First-principles data

InTe in No. 194 was studied in PBEsol+D3(BJ) (remark: without LO-TO splitting), where its highest-frequency Γ mode without LO–TO splitting equals 210 cm⁻¹. Within DFT (PBEsol), BaZnF4 in No. 36 (remark: without LO-TO splitting) is found to have a highest-frequency Γ mode without LO–TO splitting of 466 cm⁻¹. Within r2SCAN meta-GGA, Y2AlBN4 in Cm (at 5 GPa) is found to have a lattice parameter a of 10.92 Å, a lattice constant b of 3.352 Å, a unit-cell parameter c of 6.159 Å, a crystal density of 4.476 g/cm^3, a ⟨dNN⟩ of 1.769 Å and a shortest bond length from Y to its first coordination sphere of 2.151 Å. Cs2Mn6O7 in No. 136 was studied in PBE+U, where its net magnetization equals 0.00 μB/atom. Within DFT (PBEsol), AlGaPAs in No. 25 is found to have a mean atomic volume of 21.5 Å³/atom. Within DFT-LDA, SI2 in No. 136 (keeping the SeI2 lattice) is found to have a reciprocal of the direction-averaged inverse hole effective mass of 1.297 m₀, a G_VRH of 3.86 GPa, a Young's modulus E in the Hill approximation of 9.96 GPa, a c11 of 7.81 GPa and a c12 of 6.09 GPa. Y2GeSiO7 in No. 8 was studied in r2SCAN meta-GGA, where its B0 equals 138 GPa. Cs2YAsSe in No. 187 (uniaxial ε_[11-20] = +2.4%, ε⊥ = 0) was studied in DFT (PBEsol), where its ⟨dNN⟩ equals 3.134 Å, its shortest bond length from As to its first coordination sphere equals 2.760 Å and its maximum first-shell bond length around arsenic equals 2.764 Å. Within DFT (PBEsol), C15 NaPt2 in Fd-3m (at 2.5 GPa) (remark: doubtful) is found to have a mean atomic volume of 17.1 Å³/atom. Measurements on NaPt2 (Fd-3m) at ambient pressure find a volume of 17.45 Å³/atom (diffraction). NbTaCSi in No. 25 was studied in MACE-MPA-0 (machine-learned potential), where its G_VRH equals 47.64 GPa, its Young's modulus E in the Hill approximation equals 129.6 GPa, its νH equals 0.360, its speed of sound (longitudinal, polycrystalline) equals 4.934 km/s, its polycrystalline transverse sound velocity equals 2.305 km/s and its Debye temperature from elastic constants equals 316.6 K. Within PET-OMat-S (machine-learned potential), Fe2Co4PbSi in No. 166 (under biaxial strain of +0.5% in the (0001) plane) is found to have a mean atomic volume of 12.7 Å³/atom. Within DFT-LDA, GaSbTe3 in R3m is found to have a mean atomic volume of 28.4 Å³/atom. Within r2SCAN meta-GGA, TaTi2VO8 in No. 8 is found to have a net magnetization of 0.17 μB/atom. Within PET-OMat-S (machine-learned potential), InGa2TiSb4 in No. 25 is found to have a min. optical phonon freq. at Γ (imag. as negative) of 26.32 cm⁻¹. Within r2SCAN meta-GGA, NbSi6C7 in No. 160 is found to have a lattice parameter a of 3.113 Å, a unit-cell parameter c of 54.49 Å, a crystal density of 3.763 g/cm^3, a ⟨dNN⟩ of 1.904 Å, a shortest bond length from Si to its first coordination sphere of 1.881 Å and a maximum first-shell bond length around silicon of 1.908 Å. Ga3P2N in No. 36 (under uniaxial strain of +0.8% in the [001] direction) was studied in HSE06@PBE, where its computed energy band gap equals 2.38 eV.